Simulation summary

(111) antifluorite K2PtCl6 surface, atoms: as cut / r2SCAN+rVV10 / semilocal ionisation energy 6.56 eV / semilocal electron affinity 4.58 eV
diamond (C), doped with 10^19.1 cm⁻³ B, grown at 1700 °C / our DFT code (r2SCAN) / log10 of the holes per cm³ 17.93 / acceptor level 0.244 eV / supersaturation -0.982 eV
CdTe with 50% ZnTe, doped with 10^16.8 cm⁻³ P, grown at 750 °C with anion share 0.15 and 10^0 bar of hydrogen, annealed at 400 °C / VASP (PBEsol with hybrid band edges) (remark: in holes, at the solubility limit) / log10 of the doping limit per cm³ 18.26
trigonal CsAu3S2 [P-3m1] / r2SCAN+rVV10 / volume 28.0 Å³ per atom [expt.: volume = 28.11 Å³/atom (diffraction)]
(101) tetragonal CaAu2Si2 surface [I4/mmm] / DFT (r2SCAN) / work function 3.33 eV
3-fold VO beside both dopants in (La, Sr) co-doped polar HfO2 with Δμ(O) = −2 eV / our DFT code (r2SCAN, Freysoldt) / depth of the first electron 1.30 eV / correlation energy U 1.09 eV / binding energy 2.86 eV
orthorhombic K2Zn3S4 [Ibam], substitutional phosphorus impurity at the sulfur site / the study of a defect (r2SCAN, against HSE06's band edges) / defect's formation energy in mid-gap, under the growth that favours it 0.88 eV
cubic LaRhSb [F-43m] / DFT (r2SCAN) / volume 25.7 Å³ per atom
monoclinic ZnGa2I4 [P2_1] / r2SCAN+rVV10 / density-of-states mass of the electrons 0.64 mₑ / electron mass in the lightest direction 0.30 mₑ / electron mass in the heaviest direction 0.97 mₑ / electrons' distance to the next band at their edge 0.14 eV / density-of-states mass of the holes 0.83 mₑ / hole mass in the lightest direction 0.76 mₑ
tetragonal FeGa2 [I4/mmm] / DFT (r2SCAN) / density 8.06 g/cm³ / energy above competing phases 157 meV/atom / cohesive energy 3.40 eV/atom / states at Fermi level 0.05 per eV per atom
monoclinic CaV2O6 [C2/m] / DFT (r2SCAN) / volume 14.2 Å³ per atom
(001) orthorhombic AcAlGe surface [Imma] / DFT (r2SCAN) / surface energy 0.99 J/m²
W2CoB2 [Immm] / DFT (r2SCAN) / formation energy -0.42 eV per atom
trigonal KBiCo2O6 [P312] / PET-OMat, on slabs that it relaxed and DFT didn't / mean surface energy of the equilibrium shape, from slabs that a learned potential alone relaxed 0.52 J/m² / share of the equilibrium shape on its main form of face, from slabs that a learned potential alone relaxed 35 % / flatness of the equilibrium shape, from slabs that a learned potential alone relaxed 1.9 / elongation of the equilibrium shape, from slabs that a learned potential alone relaxed 1 / sphericity of the equilibrium shape, from slabs that a learned potential alone relaxed 0.88
lithium-doped Cu2O with a dopant concentration of 10^16 cm⁻³, grown at 1100 °C and anion share 0.7 / VASP (PBEsol) / acceptor level 0.145 eV
tetragonal Zr5Ga2Si [I4/mcm] / DFT (r2SCAN) / net magnetic moment 0.43 μB per atom
orthorhombic HfBePb [Cmcm] / r2SCAN+rVV10 / net magnetic moment 0.00 μB per atom
orthorhombic NbOBr2F [Cmcm] / r2SCAN+rVV10 / density 4.00 g/cm³ / energy above competing phases -11 meV/atom / cohesive energy 4.85 eV/atom
monoclinic Ca3CdS4 [C2/m], neutral cadmium-site vacancy / r2SCAN+rVV10 / change of the net moment by a vacancy 0.00 μB
hexagonal SrAlSi [P6_3/mmc] / DFT (PBEsol) / net magnetic moment 0.00 μB per atom
tetragonal ThCoGe3 [I4mm] / DFT (r2SCAN) / volume 18.2 Å³ per atom
orthorhombic Li5AlO4 [Ccc2] / DFT (r2SCAN) / formation energy -2.36 eV per atom
⅔ N + ⅓ Br on Si(111) at −2% strain / our DFT code (LDA) (remark: counted from the hydrogen-terminated face) / added surface stress 3.68 N/m
tetragonal Ca5Pt2Sn [I4/mcm], hydrogen in an interstitial position / DFT (r2SCAN) / binding energy of one added H atom 0.91 eV / volume that one added H atom takes up -5.5 Å³ / change of the cell's net moment with one H atom added 0.00 μB
CsPtSb [P63/mmc] / DFT (PBE) / density 6.96 g/cm³ / energy above competing phases 48 meV/atom / cohesive energy 3.35 eV/atom / states at Fermi level 0.90 per eV per atom
(210) cubic K2BiTaO6 surface [Fm-3m] / r2SCAN+rVV10 / ionization potential 5.17 eV
monoclinic Zr2RuPdP2 [P2_1/m] / DFT (r2SCAN) / density 8.02 g/cm³ / energy above competing phases -39 meV/atom / cohesive energy 5.99 eV/atom / states at Fermi level 0.14 per eV per atom
orthorhombic ZnB4O7 [Cmcm] / an optimally tuned hybrid (PBE-based) / tuned share of exact exchange at short range 34.4 % / spread of the Wannier function that it's tuned on 0.76 Å²
Nd2Ta2O7Cl2 [C2/m] / DFT (r2SCAN) / formation energy -3.29 eV per atom
johachidolite CaAlB3O7 / DFT (r2SCAN) / density 3.45 g/cm³ / energy above competing phases -5 meV/atom / cohesive energy 6.63 eV/atom [expt.: density = 3.44 g/cm³ (johachidolite)]
KAs2F7 [P21/c] / r2SCAN+rVV10 / density 3.48 g/cm³ / energy above competing phases -3 meV/atom / cohesive energy 3.82 eV/atom
monoclinic LaThB2C2 [C2/m] / DFT (r2SCAN) / volume 16.1 Å³ per atom